low quartz (SiO2), (0001) surface, 9.1 Å film
functional: PBE0@PBE
CBM depth below vacuum: 3.6 eV
measured: SiO2 (amorphous): electron affinity 0.9 eV (300 K, approximate)

Cd2ZnTe3(11-20) slab (P3m1), 6.9 Å film
functional: DFT-PBE
CBM depth below vacuum: 3.8 eV

BaAgAs(11-20) slab (P63/mmc), 9.0 Å film
functional: DFT-PBE
CBM depth below vacuum: 2.9 eV

PbF2(001) slab (P41212), 10.0 Å film
functional: HSE06@PBE
CBM depth below vacuum: 2.2 eV

PtTeSe, ultrathin sheet
functional: DFT-PBEsol
remark: doubtful
CBM depth below vacuum: 3.9 eV

pyrite-type OsSe2(001) slab, 8.9 Å film
functional: DFT-PBEsol
CBM depth below vacuum: 4.5 eV

SnBiSbTe4 (R3m), sheet, 1 layer
functional: DFT (LDA)
CBM depth below vacuum: 4.6 eV

cubic GaP(110) slab, 9.6 Å film
functional: DFT-PBEsol
CBM depth below vacuum: 4.5 eV
measured: electron affinity 3.74 eV ((110) face, photoemission ionisation energy less the band gap)